revPBE predicts that Pt₄SiGe₃ [No. 6] has a near-Fermi-level density of states (DOS, window half-width ≈ 0.2 eV) of 0.252 states/eV per atom.
optB88-vdW predicts that InCu7O4 [C2/m] has a calculated electronic band gap of 0.63 eV.
DFT-LDA gives wurtzite zinc monosulfide [No. 186] a Voigt–Reuss–Hill shear modulus of 36.35 GPa, a polycrystalline Young's modulus (Hill) of 95.74 GPa, an elastic constant C11 of 139.1 GPa, an elastic constant C12 of 67.98 GPa and an elastic constant C13 of 51.76 GPa. In the lab, it shows a shear modulus of 33.3 GPa (single crystal), a Young's modulus of 87.3 GPa (single crystal), a C11 of 124 GPa (single crystal, ultrasonic), a C12 of 60 GPa (wurtzite (2H), single crystal, 298 K) and a C13 of 50.9 GPa.
PET-MAD-S 1.6 (machine-learned potential) gives W₄GaS₈ [No. 216] an average volume per atom of 17.7 Å3/atom.
DFT (PBEsol) predicts that PtCuAl₂ [No. 4] (+1.2% shear strain between [100] and [010]) has a near-Fermi-level density of states (DOS, window half-width ≈ 0.2 eV) of 0.256 states/eV per atom, an E_strain of 0.170 meV atom⁻¹ and a shearing stress (τ) of 0.355 GPa.
HSE06 hybrid DFT gives GeSc₂Se₂Te₂ [No. 119] (+1.6% biaxial strain in the (001) plane, other dimensions held) (remark: doubtful: the step to a band edge, which was taken from another method's bands, may not hold here) a calculated minimum vertical band gap of 0.996 eV.
optB88-vdW predicts that orthorhombic ruthenium diboride (remark: without LO-TO splitting) has a maximum zone-center phonon frequency (no LO-TO splitting) of 797 cm-1.
PET-OMAD-S (machine-learned potential) predicts that SnPb4CGe4 [R3m] has a formation enthalpy of 0.56 eV per atom.
MACE-MPA-0 (machine-learned potential) predicts that Pb₂TiSnO₆ [No. 107] (-0.8% biaxial strain in the (001) plane) (remark: doubtful: it relaxed to a cell whose proportions differ from the given one's by over 8%) has an average volume per atom of 14.9 Å3/atom.
DFT (PBEsol) predicts that zirconium orthogermanate [No. 65] has a minimum optical phonon frequency ω_min at the Γ point (imaginary modes negative) of 122.7 cm-1.
DFT (PBEsol) predicts that TiSi₂O₆ [No. 5] has an a of 9.402 Å, a unit cell dimension b of 4.967 Å, a unit-cell parameter c of 5.689 Å, a crystal density of 2.501 g/cc, a nearest-neighbor distance averaged over all atoms of 1.647 Å and a conventional unit cell angle β of 91.36 deg.
MACE-MPA-0 (machine-learned potential) gives Pt₂SSe₃ [No. 164] (P-3m1 order with 25% unlike pairs) (remark: doubtful: it includes the strain energy of another functional's geometry) a formation enthalpy of -0.32 eV per atom.
r2SCAN meta-GGA predicts that Fe2Ru3Ni3 [Pmmm] (-1.2% uniaxial strain along [010]) has a near-Fermi-level density of states (DOS, window half-width ≈ 0.2 eV) of 0.779 states/eV per atom, an electron spin polarization in an energy window around EF of -2.91 % and a maximum spin magnetic moment on a single atom of 2.886 μB.
DFT-LDA gives B2 PdIn (-3% uniaxial strain along [110], other dimensions held) a near-Fermi-level density of states (DOS, window half-width ≈ 0.2 eV) of 0.335 states/eV per atom and an average Fermi velocity of 10.65 10⁵ m/s.
DFT-LDA gives HfWN [No. 157] (+0.8% biaxial strain in the (11-20) plane) a near-Fermi-level density of states (DOS, window half-width ≈ 0.2 eV) of 0.295 states/eV per atom, an E_strain of 2.760 meV atom⁻¹ and a direction-averaged in-plane stress σip (positive for tension) of 4.341 GPa.
DFT (PBEsol) predicts that TiWSi₄ [No. 38] has a near-Fermi-level density of states (DOS, window half-width ≈ 0.2 eV) of 0.540 states/eV per atom.
DFT (PBEsol) gives tungsten silicide [No. 225] a near-Fermi-level density of states (DOS, window half-width ≈ 0.2 eV) of 0.724 states/eV per atom and a ΔE relative to P6222 of 856.7 meV atom⁻¹.
MACE-MPA-0 (machine-learned potential) gives Sn3SiO8 [R-3] a K0 of 233 GPa.
GLLB-SC gives Ga3P2As [Cc] (-3% biaxial strain in the (001) plane, other dimensions held) (remark: doubtful) an effective mass of electrons of 0.38 mₑ.
HSE06 hybrid DFT predicts that a two-dimensional structure of CdMnCl₄ (+1.2% biaxial strain in its plane) has a magnetic moment per atom of 0.83 μB per atom.
PET-MAD-S 1.6+D3(BJ) (machine-learned potential) predicts that trigonal tellurium [No. 154] (+0.8% biaxial strain in the (0001) plane) has an average volume per atom of 35.2 Å3/atom. As measured, unstrained Te (P3221) has a volume of 33.77 Å³/atom (diffraction).
DFT-LDA predicts that beta-mercury(II) sulfide [No. 216] has an average volume per atom of 24.7 Å3/atom. In experiments on it, the volume is 25.05 Å³/atom (diffraction).
DFT (PBE) predicts that zinc-blende SnGe has a crystal density of 5.290 g/cc, a nearest-neighbor distance averaged over all atoms of 2.692 Å, an a of 6.217 Å and a minimum nearest-neighbour distance for Sn of 2.692 Å.
PBE+D3(BJ) predicts that a two-dimensional structure of CaCdCl₄ has a calculated minimum vertical band gap of 4.198 eV.